wurtzite ZnS was studied in r2SCAN, where its frequency of the highest phonon mode equals 343 1/cm, its highest long-wavelength LO phonon frequency ωLO equals 343 1/cm, its mean phonon frequency equals 214 1/cm, its TD derived from the average phonon frequency equals 410 K, its largest gap in the phonon spectrum equals 69 1/cm and its E_ZPE equals 39.7 meV/atom. When ZnS (F-43m) is measured, the Debye temperature is 346 K (from elastic constants, from measured elastic constants). When ZnS (phase not stated) is measured, the zone-centre LO phonon is 357 cm⁻¹ (polar optical phonon).